{"formula": "Hf2Ru5N7", "sg": "C2/m", "xc": "PET-OMAD-S (machine-learned potential)", "cell volume per atom [A^3/atom]": 9.9}
{"formula": "ordered Hf0.25Zr0.25Ti0.5O2", "sg": "P2", "xc": "DFT (PBEsol)", "calculated E_gap [eV]": 2.80}
{"formula": "B6N5As", "sg": "P-62m", "xc": "GFN1-xTB (tight binding)", "cell volume per atom [A^3/atom]": 9.8}
{"formula": "hexagonal close-packed Si", "experiment": "Si (Si-IV (2H, hexagonal diamond, lonsdaleite), P63/mmc): c = 6.34 Å (film, epitaxial on wurtzite GaP, X-ray diffraction); Si (diamond cubic, Fd-3m): density 2.34 g/cm³ (293 K)", "xc": "rev-vdW-DF2", "ρ_calc [g/cm^3]": 3.170, "average nearest-neighbor distance [Å]": 2.711, "a-axis lattice constant [Å]": 2.711, "lattice parameter c [Å]": 4.624, "closest interatomic contact involving silicon [Å]": 2.711}
{"formula": "Fe3CoNi8", "sg": "P2/m", "case": "under biaxial strain of +3% in the (010) plane", "xc": "DFT (PBE)", "DOS near EF (about ±0.4 eV) [states/eV per atom]": 0.813, "spin polarization near EF [%]": -53.79, "maximum local spin moment [μB]": 2.818}
{"formula": "YAlGa2N4", "sg": "Pm", "xc": "HSE06+D3(BJ)-ATM", "calculated E_gap [eV]": 2.87}
{"formula": "KBaFe4As4", "sg": "Cmmm", "xc": "DFT (PBE)", "cell volume per atom [A^3/atom]": 20.4}
{"formula": "1T-PtSe2", "sg": "P-3m1", "case": "+2.4% biaxial strain in the (0001) plane", "experiment": "unstrained PtSe2 (P-3m1): volume 20.18 Å³/atom (diffraction)", "xc": "PBE+D3(BJ)", "cell volume per atom [A^3/atom]": 20.1}
{"formula": "GeSiO4", "sg": "Cmmm", "xc": "DFT (r2SCAN)", "calculated Eg (direct) [eV]": 3.841}
{"formula": "CuCr4VS8", "sg": "F-43m", "xc": "DFT (PBE)", "remark": "not the ground state", "net magnetic moment μ [μB per atom]": 0.71}
{"formula": "Cs4BiNbBr12", "sg": "R-3m", "case": "with the lattice vectors of Cs4BiNbI12", "xc": "HSE06@PBE", "calculated Eg (direct) [eV]": 2.083}
{"formula": "ordered Ba0.5Sr0.5PbO3", "sg": "P4/mmm", "xc": "SevenNet-0 (machine-learned potential)", "bulk modulus K [GPa]": 101}
{"formula": "HfPdSe4", "sg": "P2/m", "xc": "LAK", "remark": "doubtful", "DOS near EF (about ±0.2 eV) [states/eV per atom]": 0.077}
{"formula": "IrCu", "sg": "P-6m2", "xc": "DFT (r2SCAN)", "DOS near EF (about ±0.2 eV) [states/eV per atom]": 1.133, "Fermi-surface average of vF [10⁵ m/s]": 3.085}
{"formula": "AlB3N4", "sg": "P3m1", "xc": "DFT (PBEsol)", "hole effective mass (harmonic mean over directions) [mₑ]": 0.948}
{"formula": "Mn6RuPtC2", "sg": "P4/mmm", "case": "with the lattice vectors of Mn6RuPtN2", "xc": "DFT (PBEsol)", "remark": "doubtful", "average nearest-neighbor distance [Å]": 2.047, "C-site bond length averaged over the 6 nearest neighbours [Å]": 1.904}